Calculated properties

r2SCAN+rVV10 with HSE06 band edges gives V(Se) in orthorhombic WMoSe4 [Cmm2, no. 35] (4e (0, 0.12, 0.33)) a trap level E_t − E_v (0/1-) of 0.93 eV and a trap depth E_c − E_t (0/1-) of 0.57 eV.

HSE06 hybrid DFT gives an orthorhombic silver metagermanate(110) slab [Cmc21, no. 36] (Ag-terminated, with O beneath, from the bulk band edges) an electron affinity of 5.80 eV.

HSE06 hybrid DFT predicts that the (011) surface of SrSnO3 [Imma] (ending in half a plane of O over Sn, from the bulk band edges) has an ionization energy of 8.27 eV. Measurements on SrSnO3 (Pnma) find an ionisation energy of 7.923 eV (film, 11 nm, in situ UPS).

r2SCAN with HSE06 band edges predicts that Mg(Y) in orthorhombic Y3AlO6 [Cmc21, no. 36] (at (0.19, 0.39, 0.04) on the 8b Wyckoff position) has a number of unpaired electrons per defect of charge +1 of 0.00, a number of unpaired electrons per defect of charge 0 of 1 and a number of unpaired electrons per defect of charge -1 of 0.00.

r2SCAN with HSE06 band edges predicts that V(Zn) in orthorhombic MgZn2S3 [Imm2, no. 44] (remark: further charges may be stable) has a zero-phonon transition energy for electron capture by the q = -1 defect of 2.04 eV, a d_FC (electron capture, initial charge state -1) of 0.55 eV, an average vibrational quantum for electron capture by a centre of charge -1 of 28 meV, a lower limit of the Huang-Rhys parameter for electron capture at q = -1 of 19.6, a classical NMP barrier (e⁻ capture, initial charge state -1) of 1.00 eV and an emission peak energy for radiative electron capture in charge state -1 of 1.49 eV.

r2SCAN meta-GGA predicts that V(Ca)× in monoclinic calcium pyroborate [P21/c, no. 14] (4e site (0.21, 0.05, 0.29), under Ca-rich conditions) has an E_f of 10.59 eV.

r2SCAN+rVV10 with HSE06 band edges gives C(N) in rhombohedral zirconium nitride bromide [R-3m, no. 166] (remark: further charges may be stable) an emission FWHM at 300 K for electron capture in charge state 0 of 0.44 eV.

r2SCAN+rVV10 predicts that the (101) surface of CsSH [I4/m] (ending in Cs over CsS2H) has a surface formation energy of 0.27 J/m².

r2SCAN+rVV10 with HSE06 band edges gives F on S's site in SiSeS [Cmmm] a number of unpaired electrons per defect of charge +1 of 0.00, a number of unpaired electrons per defect of charge 0 of 1 and a number of unpaired electrons per defect of charge -1 of 0.00.

HSE06 hybrid DFT predicts that C(P)–Be(In) in indium phosphide has a pairing energy (Be(In)′ + C(P)′ + h⁺ -> (Be(In)–C(P))′, energy released on pairing) of -0.20 eV and a pairing energy (Be(In)′ + C(P)′ -> (Be(In)–C(P))′′, energy released on pairing) of -0.63 eV.

r2SCAN with HSE06 band edges gives In on Cd's site in CsCdP3O9 [Pnma] a trap level E_t − E_v (1+/1-) of 5.00 eV and a trap depth E_c − E_t (1+/1-) of 1.42 eV.

r2SCAN+rVV10 predicts that a monoclinic Bi2OS2(40-1) slab [C2/m, no. 12] (terminated by a half-occupied layer of Bi, with S (out of OS), O (out of OS), a half-occupied layer of Bi and S beneath) has a perpendicular relaxation of the outermost bismuth atoms away from the slab's central plane of -0.34 Å.